| Compound | Space group | Case | Method | Result | expt. |
|---|---|---|---|---|---|
| Se1 Zn1 | - | - | MS2 | V/N 22.6 Å3/atom | volume = 22.55 Å³/atom (diffraction) |
| Ag1 Cu3 O2 | Cmce | (001) plane strained biaxially by -2% | DFT (r2SCAN) | d$_{max}$ from O to its first coordination shell 1.824 Å; (001) out-of-plane strain 3.490 % | - |
| Gd1 Na1 O2 | I4$_1$/amd | - | DFT-PBE | frequency of the lowest Γ-point optical mode (negative values denote imaginary frequencies) 71.20 1/cm | - |
| ZrPtSi | Pnma | +5.4% shear strain between [001] and [010] | PW91 | calculated band-gap energy 0.00 eV | - |
| ordered Cd$_{0.5}$Hg$_{0.5}$O | P4/mmm | (001) plane strained biaxially by +2.4% | PBE+D3(BJ) | D(E) averaged from about 0.2 eV below to about 0.2 eV above E$_F$ 0.153 states/eV per atom; average Fermi velocity 3.869 10⁵ m/s | - |
| C2 Nb1 | P6/mmm | at the lattice parameters of NbB$_2$ | revPBE | D(E) averaged from about 0.2 eV below to about 0.2 eV above E$_F$ 0.529 states/eV per atom; average Fermi velocity 7.362 10⁵ m/s | - |
| Cu2NiIn | F-43m | at 10 GPa | DFT (r2SCAN) | V/N 12.6 Å3/atom | - |
| S2 Se2 Ta1 V1 | P3m1 | - | PBE+D3(BJ) | V/N 19.1 Å3/atom | - |
| beta′-MoO$_3$ | - | (001) plane strained biaxially by +1% | DFT (LDA) | calculated band-gap energy 1.13 eV | unstrained MoO3 (Pnma): optical gap = 3.1 eV (commercial sample, approximate, optical absorption edge) |
| BaFe2HfO6 | P4/mmm | - | DFT-PBE | magnetic moment per atom 0.54 μB/atom | - |
| Cd1 Mg2 O4 Zn1 | P-4m2 | under uniaxial strain of -2% in the [110] direction | RPBE | calculated band-gap energy 1.36 eV | - |
| C15 ScAl$_2$ | - | at a pressure of 5 GPa | DFT-PBEsol | V/N 16.9 Å3/atom | - |